First-principles data

magnesium telluride MgTe [F$\bar{4}$3m, #216] by HSE03 -> calculated band gap 3.06 eV [observed: band gap 3.6 eV]
hexagonal GaP (11$\bar{2}$0) surface, film thickness 3.8 Å by GGA-PBEsol -> calculated band gap 1.91 eV [observed: GaP (P63mc): band gap 2.19 eV (nanostructure, film, 10 K, photoluminescence excitation)]
Th$_{4}$O$_{4}$Se$_{3}$S [I4mm, #107] by LDA -> calculated band gap 0.77 eV
hexagonal Laves phase CaMg$_{2}$ by PBE+D3(BJ) -> calculated band gap 0.00 eV
SnGeSe$_{2}$S$_{2}$ [C2, #5] by mBJ -> calculated band gap 2.33 eV
ordered Ge$_{0.5}$Si$_{0.5}$O$_{2}$ [P2$_{1}$/c, #14] by HSEsol -> calculated band gap 4.64 eV
Sn$_{3}$Ge$_{4}$Si$_{2}$C [Cm, #8] by GGA-PBEsol -> calculated band gap 0.00 eV
Sn4S2Te5Se [Pm] by LAK -> calculated band gap 0.00 eV
KB$_{3}$H$_{3}$ [Fm$\bar{3}$m, #225] by r2SCAN0 -> calculated band gap 6.94 eV
Ni2Au3Al3 [P4mm], (110) surface, 6.9 Å film by GGA-PBEsol -> calculated band gap 0.00 eV
indium gallium arsenide InGa$_{5}$As$_{6}$ [P31m, #157], (10$\bar{1}$0) surface, film thickness 6.1 Å by GGA-PBEsol -> calculated band gap 0.88 eV
L12 Pt3Zn [Pm-3m] by GGA-PBEsol -> calculated band gap 0.00 eV